formula & space group & case & functional & calculated smallest valence-to-conduction band gap at the same k-point [eV] & expt. \\
\hline
ordered AlAs0.5Sb0.5 & P-4m2 & +3% (001) biaxial strain, out-of-plane dimension fixed & PBEsol0 & 1.872 & - \\
Pb2SnTiO6 & R3m & +1.6% uniaxial strain along [0001] & HSE06 hybrid DFT & 4.112 & - \\
rock-salt NaBr & Fm-3m & - & HSE06 hybrid DFT & 5.291 & band gap 7.1 eV \\
SnBiSbTe4 & - & sheet & HSE06@PBE & 1.097 & - \\
cubic PbZrO3 & Pm-3m & - & WC & 2.358 & - \\
calcite-type ZnCO3 & - & +2.25% equibiaxial strain in (0001) & DFT (PBE) & 4.573 & - \\
InAl2Sb3 & P3m1 & - & GW (G0W0 from PBE) & 1.346 & - \\
Ta2O5 & C2/m & - & rev-vdW-DF2 & 3.370 & Ta2O5 (Amm2): band gap 4.0 eV (powder, diffuse reflectance) \\
BaSrTi2O6 & Amm2 & -1.2% biaxial strain in the (001) plane & HSE06 hybrid DFT & 3.815 & BaSrTi2O6 (alloy, Pm-3m): smallest direct gap 3.96 eV (film, optical transmittance) \\
YSc3Ga2N6 & P3m1 & - & r²SCAN0 & 2.834 & - \\
zinc-blende ScN & F-43m & - & HSE06 hybrid DFT & 3.626 & ScN (rock-salt, Fm-3m): smallest direct gap 2.1 eV \\
Li3As & P6/mmm & - & GW (G0W0 from PBE) & 2.178 & - \\